Computed values

When titanium disulfide in P-3m1 is calculated with r²SCAN+rVV10, the volume is 19 Å^3/atom. As measured, it has a volume of 19.14 Å³/atom (diffraction).

We ran PBE+D3(BJ) on Sn2ReMoS8 in P3m1 (+1.2% strain applied along the [11-20] axis) and found that its volume is 20 Å^3/atom.

We ran MACE-MPA-0+D3(BJ) (machine-learned potential) on arsenic trisulfide in P-1 (-2.25% strain applied along the [100] axis) (remark: doubtful: a label or description may not fit the structure that was computed) and found that its volume is 24 Å^3/atom. In the lab, unstrained As2S3 (P-1) shows a volume of 24.42 Å³/atom (diffraction).

We ran LDA on Co4GeSi3 in R3 and found that its volume is 11 Å^3/atom.

We ran PET-OMat-S (machine-learned potential) on Nb2TaC3 in Immm (-0.75% strain applied along the [001] axis) and found that its volume is 11 Å^3/atom.

We ran vdW-DF-cx on tin in P63/mmc (+0.8% (11-20) biaxial strain) and found that its volume is 36 Å^3/atom. In the lab, unstrained Sn (I41/amd) shows a volume of 27.05 Å³/atom (diffraction).

We ran SevenNet-0 (machine-learned potential) on In3Ga2Sb2As3 in R3m and found that its volume is 30 Å^3/atom.

We ran PBE on zinc oxide in F-43m (+1.6% strain applied along the [111] axis) and found that its volume is 12 Å^3/atom. Experiment gives unstrained ZnO (P63mc) a volume of 11.90 Å³/atom (293 K, diffraction).

When In5P3AsSb in R3m is calculated with r2SCAN, the volume is 28 Å^3/atom.

We ran PBE on CdZnSSe in Pmm2 (-0.8% uniaxial strain along [001]) and found that its volume is 25 Å^3/atom.

When AlGaO3 in Cm (-2.4% (100) biaxial strain) is calculated with PBEsol, the volume is 10 Å^3/atom.

We ran PBEsol on ordered Cd0.5Zn0.5S in P3m1 and found that its volume is 22 Å^3/atom.

When Al3NiRuIr in P3m1 is calculated with PBEsol, the volume is 13 Å^3/atom.

We ran PET-MAD-S 1.6 (machine-learned potential) on B2NP in P-4m2 (Pm ordering, 67% unlike pairs) and found that its volume is 9 Å^3/atom.

When ordered Si0.375Ge0.625 in Pmm2 (+1.5% (100) biaxial strain) is calculated with PBEsol, the volume is 22 Å^3/atom.

When ordered AlSb0.75As0.25 in Amm2 is calculated with PBE, the volume is 29 Å^3/atom.

When VTaCdO6 in P-1 (P-1 ordering, 67% unlike pairs) is calculated with PBEsol, the volume is 13 Å^3/atom.

When rutile vanadium dioxide (under an applied pressure of 6 GPa) is calculated with PBEsol, the volume is 9 Å^3/atom. When VO2 (P42/mnm) at ambient pressure is measured, the volume is 9.77 Å³/atom (diffraction).

When Si2GeN4 in P21/m is calculated with r2SCAN, the volume is 11 Å^3/atom.

We ran EAM (force field) on PdNi in P4/nmm and found that its volume is 13 Å^3/atom.

When FeOsSb3As in Pm (+3% strain applied along the [010] axis) is calculated with SevenNet-l3i5 (machine-learned potential), the volume is 20 Å^3/atom.

We ran Stillinger-Weber (force field) on 10H-zinc sulfide (-1.6% (10-10) biaxial strain) and found that its volume is 20 Å^3/atom. Experiment gives unstrained ZnS (10-layer polytype, P63mc) a volume of 19.76 Å³/atom (diffraction).

When MgNi4Ge in P-6m2 is calculated with PBEsol, the volume is 12 Å^3/atom.

We ran PBE on NbZrCN in R3m (-1% (0001) biaxial strain) and found that its volume is 12 Å^3/atom.